Q: What does SOGGA give for Ag2Ba2GaPbZn4 (#5)?
A: The volume is 22.8 Å³/atom.

Q: What does HSE06 give for Cu2S3SiTeZn (#9) (remark: doubtful: it includes the strain energy of another functional's geometry)?
A: The energy relative to the Cm order with 50% unlike pairs is 21.12 meV/atom.

Q: What does PBEsol give for manganese distannide (#140) (+0.8% [001] uniaxial strain)?
A: The volume is 18.8 Å³/atom.
Measurements on unstrained MnSn2 (I4/mcm) find a volume of 20.13 Å³/atom (diffraction).

Task: estimate the PBEsol result for CaReF6 (R-3).
Answer: largest spin moment on one atom 2.349 μB and median energy of the optical transitions 10.73 eV